Simulation summary

When Li3Ag [Fm-3m, No. 225] is calculated with DFT-PBEsol (remark: without LO-TO splitting), the maximum zone-center phonon frequency (no LO-TO splitting) is 363 cm^-1.
We ran GFN1-xTB (tight binding) on ordered Sn0.25Ge0.125Si0.625 [Cm, No. 8] (remark: without LO-TO splitting) and found that its maximum zone-center phonon frequency (no LO-TO splitting) is 458 cm^-1.
When niobium monophosphide [I4_1md, No. 109] is calculated with optB88-vdW (remark: without LO-TO splitting), the maximum zone-center phonon frequency (no LO-TO splitting) is 385 cm^-1. Measurements on NbP (I41md) find a highest zone-centre phonon of 389.2 cm⁻¹ (non-centrosymmetric body-centred tetragonal (NbAs type), single crystal, 300 K, polarized micro-Raman).
We ran PET-OMat-S (machine-learned potential) on a sheet of tantalum disulphide (-2% in-plane biaxial strain) (remark: without LO-TO splitting) and found that its maximum zone-center phonon frequency (no LO-TO splitting) is 399 cm^-1.
We ran rigid-ion Morse (force field) on zinc metasilicate [C2/m, No. 12] (remark: doubtful: it relaxed to a cell whose proportions differ from the given one's by over 8%; without LO-TO splitting) and found that its maximum zone-center phonon frequency (no LO-TO splitting) is 967 cm^-1.
When ordered Si0.5Ge0.25Sn0.25 [P3m1, No. 156] (+3% biaxial strain parallel to (0001), zero out-of-plane strain) is calculated with DFT-PBE (remark: without LO-TO splitting), the maximum zone-center phonon frequency (no LO-TO splitting) is 346 cm^-1.
We ran DFT-PBEsol on ordered Sn0.125Si0.875C [P3m1, No. 156] (-2% strain applied along the [0001] axis) (remark: without LO-TO splitting) and found that its maximum zone-center phonon frequency (no LO-TO splitting) is 963 cm^-1.
When Ta2O5 [Cmmm] is calculated with PET-MAD-S 1.6 (machine-learned potential) (remark: without LO-TO splitting), the maximum zone-center phonon frequency (no LO-TO splitting) is 819 cm^-1.
We ran MACE-MPA-0 (machine-learned potential) on La2PbTiO6 [P4/mmm, No. 123] (remark: without LO-TO splitting) and found that its maximum zone-center phonon frequency (no LO-TO splitting) is 665 cm^-1.
We ran DFT-PBE on zinc orthosilicate [I4/mmm, No. 139] (remark: without LO-TO splitting) and found that its maximum zone-center phonon frequency (no LO-TO splitting) is 809 cm^-1.
When rock-salt titanium(IV) carbide [Fm-3m, No. 225] (external pressure of 7.5 GPa) is calculated with MACE-MPA-0 (machine-learned potential) (remark: without LO-TO splitting), the maximum zone-center phonon frequency (no LO-TO splitting) is 489 cm^-1.
We ran PET-OMAD-S (machine-learned potential) on CdHgSeTe [P3m1, No. 156] (remark: without LO-TO splitting) and found that its maximum zone-center phonon frequency (no LO-TO splitting) is 172 cm^-1.
We ran SevenNet-l3i5 (machine-learned potential) on TaAl [P4/mmm, No. 123] (remark: without LO-TO splitting) and found that its maximum zone-center phonon frequency (no LO-TO splitting) is 266 cm^-1.
We ran DFT-PBEsol on OsRu3Sb8 [C2/m, No. 12] (remark: without LO-TO splitting) and found that its maximum zone-center phonon frequency (no LO-TO splitting) is 245 cm^-1.
We ran DFT-PBEsol on Ga2AlAs3 [Imm2, No. 44] (-2% biaxial strain parallel to (001)) (remark: without LO-TO splitting) and found that its maximum zone-center phonon frequency (no LO-TO splitting) is 369 cm^-1.
We ran DFT-PBEsol on a sheet of gallium monoselenide (+2% in-plane biaxial strain) (remark: without LO-TO splitting) and found that its maximum zone-center phonon frequency (no LO-TO splitting) is 304 cm^-1.